Simulation summary

At the r2SCAN level, Ag2KAsO4 (I-42m, tetragonal) shows a volume of 15.3 Å³ per atom. Measurements on it find a volume of 15.42 Å³/atom (293 K, diffraction).

According to r2SCAN, nickel sulfarsenide (NiAsS) (P2_13, cubic) has a volume of 15.2 Å³ per atom. Experimentally, NiAsS (P213) has a volume of 15.28 Å³/atom (diffraction).

At the r2SCAN level, TaNiO4 (I4_1md, tetragonal) shows a volume of 10.6 Å³ per atom.

According to r²SCAN+U+rVV10, barium hexafluorotitanate (BaTiF6) (R-3m, rhombohedral) has a volume of 14.1 Å³ per atom.

According to vdW-DF-cx, Bi2Ca2Se5 (P-3m1, trigonal) has a volume of 27.2 Å³ per atom.

According to r²SCAN+rVV10, NbCuK2S4 (Fddd, orthorhombic) has a volume of 25.6 Å³ per atom. When NbCuK2S4 (Fddd) is measured, the volume is 26.50 Å³/atom (diffraction).

According to r2SCAN, InHgLu (P-62m, hexagonal) has a volume of 23.6 Å³ per atom.

At the r2SCAN level, Tl2Pu6C (Fm-3m, cubic) shows a volume of 25.3 Å³ per atom.